First-principles data

AM05 predicts that UPAs (space group P4/nmm, tetragonal) has a density of states N(E) averaged over approximately EF ± 0.2 eV of 1.556 states/eV per atom, a spin polarization around the Fermi energy of 68.10 % and a maximum spin magnetic moment on a single atom of 1.228 μ_B.

MGGAC gives HfTaMn2 (space group I41/amd, tetragonal) a calculated electronic band gap of 0.00 eV.

r2SCAN gives NbTa7 (space group P4/mmm, tetragonal) a calculated density of 15.60 g cm⁻³, a mean distance to the closest neighbouring atom of 2.863 Å, an a of 4.694 Å, a c-axis lattice parameter of 6.571 Å and a mean bond length between the Nb site and its 8 nearest neighbours of 2.862 Å.

r2SCAN gives Nb2TiTaC4 (space group P3m1, trigonal) a cell volume per atom of 12.8 Å³ per atom.

r2SCAN+rVV10 gives TiNi4Au (space group F-43m, cubic) (at 10 GPa) a reflectivity R(λ = 589 nm) of 62.15 %, an index of refraction n for 589 nm light of 2.784, an Im(ñ) at 589 nm of 3.886, an index of refraction n for 193 nm light of 1.165 and an Im(ñ) at 193 nm of 1.763.

HSE06 gives AlIn3Ga4P6Sb2 (space group Pm, monoclinic) a calculated electronic band gap of 0.44 eV.

r2SCAN gives Cd3Hg3S2Te4 (space group P3m1, trigonal) a heat of formation of -0.37 eV/atom.

r2SCAN predicts that V3PdCu (space group I4mm, tetragonal) (-3% biaxial strain in the (001) plane) has a strain along the (001) plane normal of 4.163 %.

r2SCAN gives CdHg2S2Se (space group R3m, rhombohedral) a cell volume per atom of 27.1 Å³ per atom.

r2SCAN+rVV10 gives Cs2ScAgF6 (space group Fm-3m, cubic) (remark: doubtful: it includes the strain energy of another functional's geometry) a heat of formation of -3.26 eV/atom.

SCAN gives Hf3Pt2NiSi3 (space group Imm2, orthorhombic) (remark: doubtful: it includes the strain energy of another functional's geometry) a heat of formation of -1.13 eV/atom.

HSE06+BSE predicts that YGaCO (space group P63mc, hexagonal) has a reflectivity R(λ = 589 nm) of 24.87 % and an index of refraction n for 589 nm light of 2.989.

HSEsol gives C7H3F2As (space group P21/m, monoclinic) a calculated electronic band gap of 2.91 eV.

HISS gives ZrRhGa (space group P-6m2, hexagonal) a cell volume per atom of 16.7 Å³ per atom.

vdW-DF2 gives LaV2O6 (space group C2/m) (-1.5% biaxial strain in the (010) plane) a cell volume per atom of 15.8 Å³ per atom.

r2SCAN predicts that HP2-SiS2 (remark: doubtful) has a hole effective mass (harmonic mean over directions) of 1.837 m_0.

r2SCAN+SOC predicts that Ti3NbSiC2 (space group Cmcm) has a density of states N(E) averaged over approximately EF ± 0.4 eV of 0.392 states/eV per atom.

TPSS predicts that PbFCl-type BaFBr has a calculated lowest direct bandgap of 4.962 eV. Measurements on BaFBr (P4/nmm) find a band gap of 8.3 eV (excitation spectrum threshold).

HSE06 predicts that Y3Al (space group Pm-3m, cubic) has a density of states N(E) averaged over approximately EF ± 0.4 eV of 0.899 states/eV per atom.

GLLB-SC gives K2NiF4-type Ca2SiO4 (at 16 GPa) a calculated lowest direct bandgap of 8.660 eV.

HSEsol predicts that Co2Ga2Se5 (space group P-3m1) has a net spin moment of 0.22 μB per atom.

MACE-MPA-0 (machine-learned potential) predicts that Mn3FePd2 (space group P4/mmm, tetragonal) has a bulk modulus K of 137 GPa.

vdW-DF2 gives Ir2Ni (space group P-3m1, trigonal) (-0.75% biaxial strain in the (11-20) plane) a density of states N(E) averaged over approximately EF ± 0.2 eV of 1.258 states/eV per atom and a mean Fermi speed of 4.103 10⁵ m/s.

r2SCAN gives Mg2Cd2S3Se (space group R-3m) (remark: doubtful: it includes the strain energy of another functional's geometry) a heat of formation of -1.17 eV/atom.